DFT results

InAlP2 (Pmc21) by LDA → formation enthalpy -0.4 eV atom⁻¹
Rb5AgTe3 (P-62m) by PET-OMat-S (machine-learned potential) → formation enthalpy -0.8 eV atom⁻¹
tetragonal ordered HgSe₀.₂Te₀.₈ (I-4, #82) by GGA-PBEsol → formation enthalpy -0.2 eV atom⁻¹
rhombohedral ordered WS₁.₅Se₀.₅ (R3m, #160) by optB88-vdW (remark: doubtful: it includes the strain energy of another functional's geometry) → formation enthalpy -0.9 eV atom⁻¹
monoclinic ordered InGa₀.₅Al₀.₅S₃ (Cm, #8) by MACE-MPA-0 (machine-learned potential) → formation enthalpy -0.7 eV atom⁻¹
orthorhombic O₆ScSn₂Ta (Pmm2, #25) by rev-vdW-DF2 → formation enthalpy -2.5 eV atom⁻¹
IrCu (R-3m) by GGA-PBEsol → formation enthalpy 0.1 eV atom⁻¹
trigonal Al₃NP₂ (P3m1, #156) by r²SCAN → formation enthalpy -0.7 eV atom⁻¹
orthorhombic C₃NbSi₂ (Imm2, #44) by SevenNet-l3i5 (machine-learned potential) → formation enthalpy -0.1 eV atom⁻¹
monoclinic BiSbTe₃ (Cm, #8) by PBE+D3(BJ) → formation enthalpy -0.2 eV atom⁻¹
hexagonal MoN₂Nb (P-6m2, #187) by GGA-PBE (remark: doubtful: it includes the strain energy of another functional's geometry) → formation enthalpy -0.7 eV atom⁻¹
tetragonal CCd₂PY (P4mm, #99) by r²SCAN+rVV10 (remark: doubtful: it includes the strain energy of another functional's geometry) → formation enthalpy -0.1 eV atom⁻¹
tetragonal IrO₆PdSr₂ (I4/m, #87) by revTPSS (remark: doubtful: it includes the strain energy of another functional's geometry) → formation enthalpy -1.5 eV atom⁻¹
tetragonal Ge₄Ni₄Pd₃Si (I4mm, #107) by GGA-PBEsol → formation enthalpy -0.4 eV atom⁻¹
SnIn2Te4 (I-4m2) by GGA-PBEsol → formation enthalpy -0.2 eV atom⁻¹
trigonal ordered Mg₀.₂₅Cd₀.₅Zn₀.₂₅Te (P3m1, #156) by PET-OMat-S+D3(BJ) (machine-learned potential) → formation enthalpy -0.5 eV atom⁻¹
YTaO4 (P21) by GGA-PBE → formation enthalpy -3.2 eV atom⁻¹ [experiment: YTaO4 (M' monoclinic, P2/c): formation enthalpy = -2067 kJ/mol (powder, 298 K, oxide melt solution calorimetry with literature oxide enthalpies)]
GaPO4 (C2221) by GGA-PBE → formation enthalpy -2.1 eV atom⁻¹ [experiment: GaPO4 (trigonal, P3121): formation enthalpy = -1413 kJ/mol]
orthorhombic H₂ScTa (Pmmm, #47) by GGA-PBEsol → formation enthalpy -0.3 eV atom⁻¹
Ag3Ga4 (I4/mmm) by LDA (remark: doubtful: it includes the strain energy of another functional's geometry) → formation enthalpy 0.0 eV atom⁻¹
TaTiN2 (Imm2) by SCAN → formation enthalpy -1.5 eV atom⁻¹
AuFeF4 (I4/mcm) by PBE+U → formation enthalpy -1.8 eV atom⁻¹
rhombohedral CdGeMgO₆W (R3, #146) by revPBE (remark: doubtful: it includes the strain energy of another functional's geometry) → formation enthalpy -1.7 eV atom⁻¹
monoclinic GePd₃Si₃Ti (Pm, #6) by GGA-PBE → formation enthalpy -0.4 eV atom⁻¹